First-principles data

* Fe3As [Pm-3m]: DFT-PBEsol bulk modulus 57 GPa
* indium gallium sulfide (InGaS3) [P6_1]: mBJ theoretical smallest direct gap 3.357 eV [lab value: band gap 2.73 eV (imaging spectroscopic ellipsometry)]
* C6H14N4O4Te2 [P-1]: r2SCAN+D3(BJ) density 2.186 g/cm³, mean distance to the nearest neighbour 1.173 Å, lattice constant a 6.182 Å, lattice constant b 7.851 Å, lattice constant c 8.539 Å, mean distance from the Te site to its first shell of neighbours 2.096 Å
* cadmium beryllium sulfide (CdBe2S3) [Cc]: DFT-HSE06 energy of formation -1.0 eV per atom
* Zn3PbSe2Te2 [Pmm2], keeping the CdZn3Se2Te2 lattice: TASK (remark: doubtful) mean electron mass 0.30 electron masses
* hafnium ruthenium titanium nitride (HfRu2TiN2) [Pm], keeping the HfZr2TiN2 lattice: DFT-PBEsol theoretical band gap 0.0 eV
* titanium oxide (Ti6O) [P-31c], biaxially strained by +3.6% in the (10-10) plane: SevenNet-0 (machine-learned potential) volume 16 Å³ per atom [lab value: unstrained Ti6O (P-31c): volume 15.49 Å³/atom (diffraction)]
* C5FeSe5 [C2/c]: r2SCAN+rVV10 mean electron mass 3.08 electron masses
* indium gallium aluminum antimonide (In2GaAl2Sb5) [I-4m2]: B3LYP theoretical band gap 1.1 eV
* Ca2Sr2Sb2Se [I4/mmm]: TASK mean electron mass 0.34 electron masses
* BaCaRu2O6 [P3m1]: vdW-DF2 density of states within about 0.2 eV of the Fermi level 0.698 states/eV per atom
* Zn2Ga3AlO8 [R-3m], +5.4% shear strain between [1-100] and [0001]: HSE06@PBE theoretical smallest direct gap 4.656 eV
* MgHf2Pt4Zn intermetallic [R-3m]: DFT-PBEsol density of states within about 0.2 eV of the Fermi level 0.489 states/eV per atom
* hafnium tantalum silicide (Hf3Ta3Si4) [Amm2], -1% uniaxial strain parallel to [100]: PET-OMAD-S (machine-learned potential) volume 16 Å³ per atom
* c-boron nitride: PET-OMAD-S+D3(BJ) (machine-learned potential) volume 6 Å³ per atom [lab value: volume 5.91 Å³/atom (diffraction)]
* W4Ru3Co intermetallic [I4/mmm]: PBEsol+DMFT theoretical band gap 0.0 eV
* CoTi3Sn3SeS [P-6]: HISS+SOC theoretical band gap 0.0 eV
* C20H10N4O2 [P-1]: rVV10 lattice constant a 3.691 Å, lattice constant b 6.617 Å, lattice constant c 14.76 Å, density 1.576 g/cm³, mean distance to the nearest neighbour 1.179 Å
* CaSbO3 [C2/m], keeping the BaSbO3 lattice: DFT-PBEsol mean distance to the nearest neighbour 2.170 Å, mean distance from the Ca site to its 12 nearest neighbours 3.015 Å
* Pt4S3Se3Te2 [Cm], +1.8% shear strain between [100] and [010]: rev-vdW-DF2 density of states within about 0.4 eV of the Fermi level 0.358 states/eV per atom, energy relative to the unstrained cell 1.036 meV/atom, shear stress 0.893 GPa
* RbK2Cu3P2 [R-3m], +1.5% uniaxial strain along [11-20]: DFT-HSE06 (remark: doubtful) mean electron mass 0.41 electron masses
* SrNbF6 [Fm-3m]: MS2 density of states within about 0.2 eV of the Fermi level 1.817 states/eV per atom
* GeHF3 [P63], at 8 GPa: HSE06+D3 lattice constant a 5.388 Å, lattice constant c 4.194 Å, density 4.114 g/cm³, mean distance to the nearest neighbour 1.618 Å, mean distance from the Ge site to its first shell of neighbours 1.459 Å
* CrGa2TeO8 [Cmmm]: PET-OMat-S (machine-learned potential) lowest optical phonon at the zone centre (negative if imaginary) 83.90 cm⁻¹